Calculated properties

Calculations on triclinic SnPb3Cl4I4 in #1 with rVV10 (remark: doubtful: it relaxed to a cell whose proportions differ from the given one's by over 8%) yield an electron band mass of 0.40 mₑ.

Calculations on orthorhombic CdZn2S2Se in #36 with M06 yield a calculated E_g of 3.17 eV.

With HSE06+D3(BJ), we obtain for BSe in R-3m (at 0.5 GPa) a calculated minimum direct band gap of 3.897 eV.

With HSE12s+SOC, we obtain for monoclinic Sb2AsS2 in #12 (pressurized to 3 GPa) a calculated minimum direct band gap of 0.488 eV.

With PET-OMAD-S (machine-learned potential), we obtain for tetragonal Nb3TiCN3 in #99 a ΔE_f of -1.23 eV per atom.

Calculations on monoclinic YInGe2O7 in #5 with HSE06 yield an average volume per atom of 13.4 Å³/atom.

With r²SCAN, we obtain for orthorhombic BAlAs2 in #25 (+3% (001) biaxial strain, out-of-plane dimension fixed) an E_strained − E_unstrained of 21.58 meV per atom and a ⟨σ_∥⟩ (tension positive) of 6.001 GPa.

Calculations on Rb2SCl6 in Fm-3m (+1% uniaxial strain along [111], other dimensions held) with HSE06 yield a calculated E_g of 2.88 eV.

With HISS, we obtain for hexagonal MoCu2Al in #194 a N(E) within ~0.2 eV of E_F of 0.346 states/eV per atom, a spin polarization around the Fermi energy of 27.37 % and a maximum atom-resolved spin moment of 1.877 μ_B.

Calculations on rhombohedral V2IrC in #160 (+1% [11-20] uniaxial strain) with r²SCAN yield a lattice constant a of 2.837 Å, a lattice parameter c of 19.58 Å, a density of 11.11 g/cm^3, an average distance from each atom to its closest neighbor of 2.158 Å, a distance from iridium to the closest atom in its first coordination shell of 2.662 Å and a longest Ir–X distance (X = first-shell neighbor) of 2.863 Å.

Calculations on orthorhombic Ag2SnS2Se in #36 with HSE06 yield a calculated E_g of 1.07 eV.

With Stillinger-Weber (force field), we obtain for monoclinic Hg2Cd4TeSSe4 in #8 an aggregate shear-wave velocity V_S of 1.979 km/s and a Debye temperature derived from elastic moduli of 215.6 K.

With r²SCAN0, we obtain for rhombohedral MgCd2Zn2Se5 in #160 a calculated E_g of 2.94 eV.

With r²SCAN, we obtain for monoclinic Mg3Zn3S2Se4 in #8 (+2% [010] uniaxial strain) (remark: without LO-TO splitting) a highest optical phonon frequency at Γ of 343 1/cm.

Calculations on orthorhombic Na4Li2PSb in #38 with HSE12s yield an average volume per atom of 23.9 Å³/atom.

Calculations on trigonal In3AlAs2Sb2 in #156 with PBEsol yield a calculated E_g of 0.00 eV.

Calculations on orthorhombic YCoIn2 in #63 with r²SCAN yield an average volume per atom of 20.5 Å³/atom.

With r²SCAN, we obtain for A15 V3Ga a N(E) within ~0.2 eV of E_F of 1.702 states/eV per atom.

With rVV10, we obtain for orthorhombic Sb2Se3 (ε = +2% along [001], all other strain components zero) an E_strained − E_unstrained of 1.570 meV per atom and a uniaxial stress (tension positive) of 0.830 GPa.

With MACE-MPA-0+D3(BJ) (machine-learned potential), we obtain for ScSb3Se4S2 in Pm a Voigt–Reuss–Hill shear modulus of 15.00 GPa, an E_VRH of 38.40 GPa, a Γ-point frequency of the computational cell's topmost phonon branch of 261.1 1/cm and a Voigt-Reuss-Hill Poisson ratio ν_VRH of 0.280.

With MS-B86bl, we obtain for rhombohedral LiNbS3 in #161 an electron band mass of 0.81 mₑ.

Calculations on Ni2PtTe6 in R-3 with PBEsol yield a density of 8.782 g/cm^3, an average distance from each atom to its closest neighbor of 2.583 Å, a lattice constant a of 6.766 Å, a lattice parameter c of 15.43 Å, an average distance between Pt and its 6 nearest neighbours of 2.683 Å and an average distance between Ni and its 6 nearest neighbours of 2.572 Å.

With HSE06, we obtain for Li2InGaO4 in I-4 (at 12 GPa) a calculated minimum direct band gap of 4.126 eV.

Calculations on TaRhPdAg in Pmmm with PBEsol yield a N(E) within ~0.2 eV of E_F of 1.085 states/eV per atom, a mean Fermi velocity ⟨v_F⟩ of 2.737 10⁵ m/s, a Voigt–Reuss–Hill shear modulus of 63.60 GPa, an E_VRH of 174.2 GPa, a Voigt-Reuss-Hill Poisson ratio ν_VRH of 0.369 and a longitudinal sound speed in the polycrystalline material of 4.757 km/s.

Calculations on rutile SnO2 in #136 (+0.75% equibiaxial strain in (100)) with PBEsol+D3(BJ)-ATM+SOC yield a calculated minimum direct band gap of 0.976 eV. Experimentally, unstrained SnO2 (rutile, P42/mnm) has a band gap of 3.8 eV (powder, UV-vis-NIR diffuse reflectance).

Calculations on MgCN2 in R-3m (+2.25% biaxial strain in the (0001) plane, other dimensions held) with LDA yield an E_strained − E_unstrained of 5.660 meV per atom and a ⟨σ_∥⟩ (tension positive) of 4.352 GPa.

With PBEsol, we obtain for hexagonal Sr2NiCuSb2 in #187 (-1.2% equibiaxial strain in (0001)) a N(E) within ~0.2 eV of E_F of 0.480 states/eV per atom, an E_strained − E_unstrained of 3.601 meV per atom and a ⟨σ_∥⟩ (tension positive) of -2.049 GPa.

Calculations on tetragonal Hf4Fe in #87 (pressurized to 6 GPa) with LDA (VWN) yield a net magnetization of 0.00 μ_B/atom.

Calculations on orthorhombic MnFeB2 in #44 with PBEsol yield a ΔE_f of -0.31 eV per atom.

Calculations on trigonal LaAlCN2O2 in #156 with PBEsol (remark: doubtful) yield a hole effective mass m_h* harmonically averaged over directions of 1.543 mₑ.

With PBEsol, we obtain for Mg3Y2Mn in P4/mmm a N(E) within ~0.2 eV of E_F of 0.962 states/eV per atom, a spin polarization around the Fermi energy of -3.63 %, a Voigt–Reuss–Hill shear modulus of 22.31 GPa, an E_VRH of 57.54 GPa, a C11 of 58.71 GPa and a C12 of 34.40 GPa.

Calculations on tetragonal Ga2Al in #123 with AM05 (remark: doubtful) yield a N(E) within ~0.2 eV of E_F of 0.411 states/eV per atom.